Within r²SCAN, Si3P2 (C2/m) is found to have a maximum eigenvalue of the hole effective-mass tensor of 2.11 m_e, a splitting between the top two valence bands at the VBM of 0.66 eV, a minimum interband spacing to the next-higher band over near-edge electron states of 0.72 eV, a minimum splitting between the top two valence bands near the VBM of 0.57 eV, an energy separation between the CBM and the opposite-spin conduction band edge of 0.00 eV and a splitting between the spin-up and spin-down valence band maxima of 0.00 eV.
Within r2SCAN+rVV10, CaSn (Cmcm, #63) is found to have a total magnetic moment per atom of 0.0 μB/atom.
Within r2SCAN+rVV10, averaged at 300 K, Sr2CaMgSn2 (P-4m2) is found to have an avg. mh* of 0.40 m_e.
CsSb2ClF6 (Imm2, #44) was studied in r2SCAN+rVV10, where its formation energy per atom equals -2.5 eV per atom.
Within DD-r2SCANH with spin-orbit coupling, potassium trithiostannate (Cmc21, #36) is found to have a calculated band gap of 3.3 eV.
Within HSE06+D3, ordered Hg0.5Cd0.5Br2 (I-4, #82) is found to have a calculated band gap of 3.1 eV.
Within r2SCAN+rVV10, La4PSe3 (I4/mmm, #139) is found to have a ρ of 6.12 g/cm3, an E_compound − E_competing phases of 11 meV atom⁻¹, a cohesive energy Ec of 5.77 eV per atom and an electronic density of states at the Fermi level N(EF) of 0.48 per eV per atom.
Within r²SCAN, bismuth zinc titanate (I4mm, #107) is found to have an electron band mass of 0.36 m_e.
K2PbO3 (Cmc21) was studied in r2SCAN+rVV10, where its ρ equals 5.09 g/cm3, its E_compound − E_competing phases equals 46 meV atom⁻¹ and its cohesive energy Ec equals 3.67 eV per atom.
SrCuN (P42/mmc) was studied in r²SCAN, where its V/N equals 17 Å³/atom. Measurements on SrCuN (Pnma) find a volume of 17.92 Å³/atom (diffraction).
Within r²SCAN, Li3Pt4Al (P-6m2, #187) is found to have a ρ of 12.20 g/cm3, an E_compound − E_competing phases of 192 meV atom⁻¹, a cohesive energy Ec of 4.51 eV per atom and an electronic density of states at the Fermi level N(EF) of 0.43 per eV per atom.
YRh3Ga2 (Imma) was studied in r2SCAN+rVV10, where its V/N equals 17 Å³/atom.
zinc cadmium selenocyanate (I-4, #82) was studied in r²SCAN, where its ρ equals 3.22 g/cm3, its E_compound − E_competing phases equals 346 meV atom⁻¹ and its cohesive energy Ec equals 4.34 eV per atom. When it is measured, the density is 3.338 g/cm³ (tetragonal, single crystal, X-ray density).
Pb2BrClF2 (P4/nmm, #129) was studied in r2SCAN+rVV10, where its formation energy per atom equals -2.0 eV per atom.
Within HSE06, MgNiO3 (R-3, #148) is found to have a calculated band gap of 3.1 eV.
Within r2SCAN+rVV10, Zn2Te (Fm-3m, #225) is found to have a total magnetic moment per atom of 0.0 μB/atom.
Within r2SCAN+rVV10, CsRbPtP2 (Cmcm, #63) is found to have a formation energy per atom of -0.6 eV per atom.
BaNb2O4 (Pbcm, #57) was studied in HSE06, where its calculated band gap equals 1.5 eV.
potassium metaniobate (R3, #146) was studied in r²SCAN, where its total magnetic moment per atom equals 0.0 μB/atom.
Within G0W0 with spin-orbit coupling, CsGeIO6 (P312, #149) is found to have a calculated band gap of 5.6 eV.
Within r²SCAN, NaPS2 (C2/c) is found to have a V/N of 24 Å³/atom.
Within r²SCAN, Na2AuP (Cmcm, #63) is found to have an isochoric thermal pressure coefficient γV at 300 K from r²SCAN of 3.03 MPa/K.
Within a calculation of effective masses (r2SCAN on HSE06+D3's structure, without spin-orbit coupling), zinc thioindate (R3m, #160) is found to have a mh* along the lightest direction of 0.55 m_e, a splitting between the top two valence bands at the VBM of 0.00 eV, a minimum interband spacing to the next-higher band over near-edge electron states of 0.38 eV and a minimum splitting between the top two valence bands near the VBM of 0.00 eV.
Within r²SCAN, CuAlGeSiAs4 (I-4, #82) is found to have a V/N of 22 Å³/atom.
Hf3Zr3NiTe2 (P-62m, #189) was studied in r²SCAN, where its ρel-ph (T = 300 K, lowest-resistivity direction) equals 14.31 μΩ·cm, its electrical resistivity anisotropy ratio (max/min) equals 28.60, its r2SCAN electron-phonon resistivity at 77 K in the Ziman approximation equals 6.66 μΩ·cm, its phonon-limited (1/ρ)(dρ/dT) at T = 300 K from r2SCAN equals 0.36 % per K, its r2SCAN Drude scattering time τ at 300 K equals 14.6 fs and its r2SCAN plasma frequency equals 2.89 eV.
K2Ge (I4/mcm) (no spin) was studied in r²SCAN, where its calculated band gap equals 0.0 eV.
Within r²SCAN, NaPd2PtCd2 (P4/mmm) is found to have a ρ of 10.38 g/cm3, an E_compound − E_competing phases of 124 meV atom⁻¹, a cohesive energy Ec of 3.14 eV per atom and an electronic density of states at the Fermi level N(EF) of 0.24 per eV per atom.
Within r2SCAN+D4, HfZrCl6 (P-31m) is found to have a V/N of 27 Å³/atom.
NbCrP (Pnma, #62) was studied in r²SCAN, where its ρ equals 7.14 g/cm3, its E_compound − E_competing phases equals -25 meV atom⁻¹, its cohesive energy Ec equals 5.20 eV per atom and its electronic density of states at the Fermi level N(EF) equals 0.36 per eV per atom.
Within r2SCAN+D4, LiI3 (P-62m, #189) (no spin) is found to have a formation energy per atom of -0.6 eV per atom.
Within HSE06, BaH(BH4) (P63mc) is found to have a calculated minimum direct band gap of 4.11 eV.
Within HSE06, Cs2ScInI6 (P-3m1, #164) is found to have a calculated minimum direct band gap of 2.54 eV.